At the r²SCAN+U level, Mg3Fe3O8 (space group C2/m, no. 12) shows an atomic volume of 10.7 A^3/atom.
According to r2SCAN meta-GGA, La3Mn2Si2H4 (space group I4/mmm, no. 139) has an atomic volume of 16.8 A^3/atom.
According to r²SCAN+rVV10, WO2F2 (space group R3m, no. 160) has an atomic volume of 16.0 A^3/atom.
According to r2SCAN meta-GGA, PON (space group Cmmm, no. 65) (nonmagnetic calculation) has an atomic volume of 8.0 A^3/atom.
At the GGA-PBE level, ZrRe2Si2 (space group I4/mmm, no. 139) shows an atomic volume of 16.3 A^3/atom.
At the r²SCAN+U level, Ba2CeWO6 (space group R-3, no. 148) shows an atomic volume of 15.8 A^3/atom.
According to GGA-PBE, half-Heusler MgPtSb (space group F-43m, no. 216) has an atomic volume of 21.4 A^3/atom.
At the r²SCAN+rVV10 level, KNi2AlO6 (space group Cmcm, no. 63) shows an atomic volume of 12.7 A^3/atom.
At the r2SCAN meta-GGA level, V2InC (space group P63/mmc) shows an atomic volume of 13.2 A^3/atom.
Measurements on Li3TaO4 (C2/c) find a volume of 9.43 Å³/atom (293 K, diffraction). According to r2SCAN meta-GGA, Li3TaO4 (space group I-42m, no. 121) has an atomic volume of 11.4 A^3/atom.
Experiment gives Li3PO4 (Pnma) a volume of 9.93 Å³/atom (diffraction). At the r²SCAN0 level, Li3PO4 (space group I-42m, no. 121) shows an atomic volume of 9.4 A^3/atom.
According to r2SCAN meta-GGA, KCH3 (space group P6_3mc, no. 186) has an atomic volume of 12.6 A^3/atom.
According to GGA-PBE, FeCrVO7 (space group Cc, no. 9) has an atomic volume of 28.0 A^3/atom.
As measured, IrTe (P63/mmc) has a volume of 18.09 Å³/atom (diffraction). According to GGA-PBE, IrTe (space group P6_3/mmc, no. 194) has an atomic volume of 20.7 A^3/atom.
According to r²SCAN+rVV10, Cd2Mn5Fe2S10 (space group P1) has an atomic volume of 21.8 A^3/atom.
At the PBE+U level, CrRuO4 (space group P2/c, no. 13) shows an atomic volume of 10.4 A^3/atom.
At the r2SCAN meta-GGA level, SrHg3 (space group P63/mmc) shows an atomic volume of 27.2 A^3/atom.
At the GGA-PBE level, LiNiCuAs (space group P4/nmm) shows an atomic volume of 12.4 A^3/atom.
As measured, Ti2Ga (P63/mmc) has a volume of 16.15 Å³/atom (diffraction). According to GGA-PBE, Ti2Ga (space group I4/mcm, no. 140) has an atomic volume of 16.7 A^3/atom.
At the r²SCAN+rVV10 level, GeH3Cl (space group Cmc21) shows an atomic volume of 15.6 A^3/atom.
According to r2SCAN meta-GGA, Yb3PbB (space group Pm-3m) has an atomic volume of 25.1 A^3/atom.
In the lab, Eu2Zn2As3 (C2/m) shows a volume of 23.24 Å³/atom (173 K, diffraction). According to GGA-PBE, Eu2Zn2As3 (space group C2/m) has an atomic volume of 23.0 A^3/atom.
According to r2SCAN meta-GGA, MnVO4 (space group Pnc2, no. 30) has an atomic volume of 9.6 A^3/atom.
As measured, CsH7O4 (P21/c) has a volume of 10.76 Å³/atom (diffraction). According to r²SCAN+rVV10, CsOH·3H2O (space group Cm, no. 8) has an atomic volume of 9.8 A^3/atom.
According to r²SCAN+rVV10, LaRhSi (space group P4/nmm) has an atomic volume of 21.0 A^3/atom.
Measurements on PbSe (Fm-3m) find a volume of 28.71 Å³/atom (diffraction). At the GGA-PBE level, PbSe (space group P4/nmm, no. 129) shows an atomic volume of 29.1 A^3/atom.
At the r2SCAN meta-GGA level, NpIr2Ge2 (space group P4/nmm, no. 129) shows an atomic volume of 18.1 A^3/atom.
According to r²SCAN+U, Sr2FeSnO5 (space group Ima2, no. 46) has an atomic volume of 14.5 A^3/atom.
At the rev-vdW-DF2 level, TlBeCl4 (space group P-3, no. 147) shows an atomic volume of 23.8 A^3/atom.
At the r2SCAN meta-GGA level, Li3NiGa2 (space group P-3m1, no. 164) shows an atomic volume of 13.3 A^3/atom.
According to r2SCAN meta-GGA, CeAgSi (space group P63mc) has an atomic volume of 22.9 A^3/atom.
According to r2SCAN meta-GGA, ScVBO4 (space group Pnma, no. 62) has an atomic volume of 10.0 A^3/atom.